Computed values

K2LiFeH6 [P-3m1] by r2SCAN meta-GGA => EFG V_zz (K) 2.26 ×10²¹ V/m², (V_xx − V_yy)/V_zz at the K site 0.18, magnitude of C_Q(K) 3.30 MHz, highest K NQR frequency 1.66 MHz, EFG V_zz (Li) -0.32 ×10²¹ V/m², (V_xx − V_yy)/V_zz at the Li site 0.05
Bi2RuO5 [P21/c] by r2SCAN meta-GGA (remark: One compound that might be among its lowest competing phases, Bi15Ru16O55 (from the Materials Project, space group Cm, with 172 atoms in its primitive cell), went uncalculated, so the energy above the hull may be too low) => convex hull distance ΔE_hull 97 meV per atom
NbRu6In5 [Cmmm] by r2SCAN meta-GGA => real part of the dielectric constant at a wavelength of 633 nm 12, ε_2 at 633 nm 19
La4SiO8 [Pnma] by r2SCAN meta-GGA => average partial charge on lanthanum by Bader partitioning 2.14 e, average partial charge on silicon by Bader partitioning 3.28 e, average partial charge on oxygen by Bader partitioning -1.48 e
CaNiAl4 [Cmcm] by r2SCAN meta-GGA => unscreened Drude plasma energy 5.24 eV, minimum unscreened ħω_p over polarizations 3.94 eV, first (lowest) plasmon energy 14.86 eV, −ε_1/ε_2 at 633 nm 0.24, solar absorptance of an opaque sample 35 %, visible transmittance T_vis at a film thickness of 10 nm 21 %
Tl2AgCo3F12 [R-3m] by r2SCAN+U => EFG V_zz (Tl) -5.51 ×10²¹ V/m², (V_xx − V_yy)/V_zz at the Tl site 0.05, EFG V_zz (Ag) 5.85 ×10²¹ V/m², (V_xx − V_yy)/V_zz at the Ag site 0.01, EFG V_zz (Co) 15.9 ×10²¹ V/m², (V_xx − V_yy)/V_zz at the Co site 0.06
Co2AlGe [Fm-3m] by r2SCAN meta-GGA => minimum cobalt–aluminum bond distance d_min 2.46 Å, minimum cobalt–germanium bond distance d_min 2.46 Å
YScIr2 [Fm-3m] by r2SCAN meta-GGA => lightness (L*) 78, a* 3, CIELAB b* 30, chroma C* 30
NaSiON [Pca21] by r2SCAN shifted to the HSE06 gap => n_a(589 nm) 1.73, refractive index at 589 nm for light polarized along b 1.71, RI at 589 nm (along c) 1.74
K2TmYO4 [P2/m] by r2SCAN meta-GGA => formation energy -3.06 eV/atom
AgIn4SnS8 [R3m] by r2SCAN meta-GGA => Ag 4d PDOS per atom integrated over occupied states 9.8, occupied Ag 4d band center relative to the Fermi level -4.17 eV, In 5s PDOS per atom integrated over occupied states 0.9, occupied In 5s band center relative to the Fermi level -7.47 eV, In 5p PDOS per atom integrated over occupied states 1.5, Sn 5s PDOS per atom integrated over occupied states 1.5
scandium(III) telluride [C2/c] by r2SCAN+rVV10 => 46 component of the elastic stiffness tensor in Voigt notation 7.1 GPa
CuO [P42/mmc] by r2SCAN meta-GGA => mean combined spin moment of each Cu atom and the polarization it induces 0.82 Bohr magnetons
Ba3InGa2O8 [C2/m] by r2SCAN meta-GGA => μ_0M_s 0.053 T
CsSr(N3)3 [C2/c] by r2SCAN meta-GGA => band gap pressure coefficient -26.3 meV/GPa, theoretical volumetric deformation potential of the energy gap 0.69 eV, theoretical volume deformation potential of the minimum direct band gap 0.65 eV, bulk modulus −V(∂P/∂V) 26.4 GPa
Y2Sc4Ge3O2 [I4/mmm] by r2SCAN meta-GGA => mean imaginary dielectric constant ε₂ due to interband transitions at wavelengths of 800 to 2500 nm 15